First-principles data

crystal; symmetry; case; observed; theory; result
ilmenite-type LiNbO3; R-3; Hg substituting for Li, 1 in 8; undoped LiNbO3 (R3c): optical gap = 3.81 eV (powder, direct allowed Tauc fit, UV-Visible Tauc plot); DSH; "calculated widest gap near the Fermi level 4.263 eV; calculated gap between filled and empty levels 1.544 eV; net spin moment of the cell 1 μB; largest spin moment on one atom 0.409 μB"
La8Bi2AsP3Te2; C2/m; -; -; PBEsol; "longitudinal speed of sound in a polycrystal 4.159 km/s; transverse speed of sound in a polycrystal 2.341 km/s; elastic Debye temperature 248.7 K"
AgO; P4₂/mmc; -; AgO (C2/c): volume = 13.33 Å³/atom (diffraction); HSE06; volume 14.6 Å³/atom
YLF (YLiF₄); -; (001)-oriented surface, d_slab = 5.3 Å; -; r2SCAN+SOC; electron affinity 1.44 eV
AgNi₄Zr; F4̄3m; V_{Ag}× defect, 24-atom cell, μi = μi(pure element); -; r2SCAN; defect formation energy 1.67 eV
CaSc4Ga5; P4/mmm; (110) surface, 9.5 Å film; -; v2-sregTM; density of states within about 0.2 eV of the Fermi level 0.609 states/eV per atom
GaIn₃AsSb₃; R3m; Si_{In} defect (next to 3 As and 1 Sb), sublattice concentration 1/12; -; vdW-DF3-opt2; calculated gap between filled and empty levels 0.000 eV
CaRuCoAs2; I-4m2; (100) surface, 7.9 Å film; -; r2SCAN; density of states within about 0.2 eV of the Fermi level 0.601 states/eV per atom
Pb2CdS3; Cmcm; (001) surface, 11.7 Å film; -; HSE06; surface energy 0.10 J/m2
RbMnVCl6; P312; (11-20) surface, 12.6 Å film; -; r2SCAN+rVV10; ionization energy 6.32 eV
Ag₂W₅; C2/m; -; -; r2SCAN; volume 16.2 Å³/atom
IrRu₅; P6̄2m; -; -; SCAN+rVV10; density of states within about 0.2 eV of the Fermi level 0.717 states/eV per atom